Task: estimate the LDA result for NiO (#129).
Answer: electronic density of states near the Fermi level (within about 0.4 eV) 0.767 states/eV per atom

Q: What does PBEsol give for In2NP (#160)?
A: The density ρ is 5.658 g/cm³, the mean distance to the closest neighbouring atom is 2.267 Å, the lattice parameter a is 3.819 Å, the unit-cell parameter c is 19.14 Å and the average P-site bond length (4 nearest neighbors) is 2.479 Å.

Task: estimate the PBE result for Na4Au2SbAs (Amm2) (-0.75% biaxial strain in the (100) plane).
Answer: average volume per atom 24.7 Å^3/atom

Q: What does r2SCAN give for Na4SnO3 (#9) (-2.4% biaxial strain in the (100) plane)?
A: The average volume per atom is 15.9 Å^3/atom.

Task: estimate the PBEsol result for FePI (#31) (-1% uniaxial strain along [010]).
Answer: computed smallest direct gap 0.758 eV

Task: estimate the PET-OMat-S (machine-learned potential) result for GdMn2 (#216) (remark: not the ground state).
Answer: enthalpy of formation 0.12 eV atom⁻¹

Task: estimate the SevenNet-0 (machine-learned potential) result for Fe5Ni3 (#21) (+2% biaxial strain in the (001) plane).
Answer: average volume per atom 11.7 Å^3/atom

Task: estimate the PBEsol result for MoP2 (#12) (-1% uniaxial strain along [010]).
Answer: lattice parameter a 8.451 Å, b-axis lattice constant 3.096 Å, unit-cell parameter c 7.467 Å, density ρ 6.148 g/cm³, mean distance to the closest neighbouring atom 2.378 Å and shortest P–X distance (X in the first shell) 2.195 Å
As measured, MoP2 (C2/m) has c = 7.472 Å (X-ray diffraction, on the paper's own axes).

Task: estimate the r2SCAN result for tetragonal NbRu (+2.4% shear strain between [110] and [001]).
Answer: electronic density of states near the Fermi level (within about 0.2 eV) 1.125 states/eV per atom, mean Fermi speed 4.711 10⁵ m/s, energy difference ΔE with respect to the unstrained lattice 1.467 meV atom⁻¹ and σ_shear 1.202 GPa

Q: What does PBE+U give for Gd2EuPd9As6 (#12)?
A: The lattice parameter a is 16.90 Å, the b-axis lattice constant is 4.088 Å, the unit-cell parameter c is 10.20 Å and the angle β between the conventional lattice vectors a and c is 108.4 deg.

Task: estimate the LDA result for RuIrO4 (#65) (-1.6% biaxial strain in the (010) plane).
Answer: electronic density of states near the Fermi level (within about 0.2 eV) 0.441 states/eV per atom, energy difference ΔE with respect to the unstrained lattice 13.39 meV atom⁻¹ and average in-plane stress (tensile positive) -13.73 GPa

Q: What does PBE give for Pt2Ni2GeSi3 (Pm)?
A: The enthalpy of formation is -0.52 eV atom⁻¹.